Crystal; Symmetry; Case; experiment; Theory; Remark; Result
BeZn4S5; R3m; -; -; PET-OMAD-S (machine-learned potential); -; "min. optical phonon freq. at Γ (imag. as negative) 50.94 cm^-1; average κ_L at room temperature 22.36 W/(m K); in-plane (⊥ c) lattice thermal conductivity at room temperature 24.18 W/(m K); lattice thermal conductivity (κ_xx + κ_yy + κ_zz)/3 at room temperature with one isotope per element 23.98 W/(m K)"
B2 RuAl; Pm-3m; -0.75% biaxial strain in the (110) plane; -; GGA-PBEsol; without LO-TO splitting; top zone-centre optical mode 337 cm^-1
Zr5Zn; P4/mmm; -; -; HSE; -; "electronic density of states near the Fermi level (within about 0.2 eV) 1.012 states/eV per atom; polycrystalline shear modulus in the Voigt-Reuss-Hill approximation 41.96 GPa; polycrystalline Young's modulus (Hill) 109.6 GPa; second-order elastic constant C11 149.9 GPa; second-order elastic constant C12 53.37 GPa; second-order elastic constant C13 80.63 GPa"
3R-gallium monoselenide; -; -; band gap = 2.1 eV (Photoluminescence); HSE06+D3; -; calculated minimum direct band gap 1.903 eV
SnO; Pmn21; +1.2% shear strain between [100] and [001]; -; rev-vdW-DF2; "doubtful: it relaxed to a cell whose proportions differ from the given one's by over 8%; without LO-TO splitting"; top zone-centre optical mode 441 cm^-1
Cu2In; P4/nmm; -; -; PBEsol+SOC; -; electronic density of states near the Fermi level (within about 0.2 eV) 0.378 states/eV per atom
ferroelectric orthorhombic hafnium(IV) oxide; -; [100] axis strained uniaxially by +0.5%; unstrained HfO2 (monoclinic, P21/c): smallest direct gap = 5.61 eV (powder, 300 K, diffuse reflectance); optPBE-vdW; -; calculated minimum direct band gap 4.570 eV
ordered Na0.5Li0.5InTe2; I-4; -; -; PBEsol+D3(BJ); -; cell volume per atom 34.1 Å3/atom
ordered Sb2Te2Se0.5S0.5; P2/m; -; -; HISS; -; calculated energy gap 0.54 eV
TaIrGa5; P4/mmm; on the lattice of ZrIrGa5; -; HSE; -; electronic density of states near the Fermi level (within about 0.2 eV) 0.334 states/eV per atom
Ir2Si; Fm-3m; -; -; vdW-DF3-opt1; -; cell volume per atom 14.8 Å3/atom
MgCd2O3; P-3m1; -; -; GGA-PBEsol; -; "polycrystalline shear modulus in the Voigt-Reuss-Hill approximation 61.86 GPa; polycrystalline Young's modulus (Hill) 162.8 GPa; second-order elastic constant C11 225.2 GPa; second-order elastic constant C12 101.1 GPa; second-order elastic constant C13 105.9 GPa"